Task: estimate the PBE result for InGa3P4 in R3m (+2.4% biaxial strain in the (11-20) plane).
Answer: hole mass (harmonic mean over directions) 0.204 m_e

Task: estimate the PET-OMat-S+D3(BJ) (machine-learned potential) result for ordered Mg0.75Zn0.25Te in #215 (-1% biaxial strain in the (111) plane).
Answer: energy relative to the unstrained cell 1.342 meV/atom and mean in-plane stress, positive in tension -0.691 GPa

Q: What does PBEsol give for ordered PbS0.5Se0.5 in #164?
A: The calculated smallest direct gap is 1.099 eV.
When PbS0.5Se0.5 (alloy, Fm-3m) is measured, the band gap is 0.33 eV (300 K).

Task: estimate the LDA result for In2AlN3 in I-4m2.
Answer: mean electron effective mass 0.11 m_e

Q: What does PBE give for VN in P4/nmm?
A: The density is 6.168 g/cm³, the mean distance to the nearest neighbour is 2.043 Å, the lattice constant a is 2.875 Å, the lattice constant c is 4.232 Å and the shortest distance from V to another atom is 2.043 Å.
As measured, VN (face-centred cubic, Fm-3m) has a density of 6.13 g/cm³.

Q: What does PBE give for HfNiSi2 in P4/mmm (on the lattice of TiNiSi2)?
A: The density of states within about 0.2 eV of the Fermi level is 0.380 states/eV per atom, the mean Fermi velocity is 5.598 10⁵ m/s and the largest spin moment on one atom is 0.000 μB.

Task: estimate the PET-OMat-S (machine-learned potential) result for NiTiGe2Si2 in #5 (at 10 GPa).
Answer: volume 13.5 Å³/atom

Q: What does GW (G0W0@PBE) give for Sc2Ge2Te5 in #164 (at 2 GPa)?
A: The calculated smallest direct gap is 0.844 eV.

Task: estimate the SCAN result for VAlN2H in #187.
Answer: calculated band gap 0.00 eV

Q: What does HSE06@PBE give for the sodium calcium tin oxide Na2CaSnO4 in #12?
A: The calculated smallest direct gap is 3.776 eV.

Q: What does PBE+D3(BJ) give for β-InSe in #194 (+0.5% biaxial strain in the (0001) plane) (remark: without LO-TO splitting)?
A: The highest zone-center phonon frequency is 222 cm-1.
Measurements on unstrained InSe (P63/mmc) find a highest zone-centre phonon of 227 cm⁻¹ (micro-Raman at room temperature).

Task: estimate the GFN1-xTB (tight binding) result for B8N7P in #6 (+0.8% uniaxial strain along [010]).
Answer: calculated band gap 4.12 eV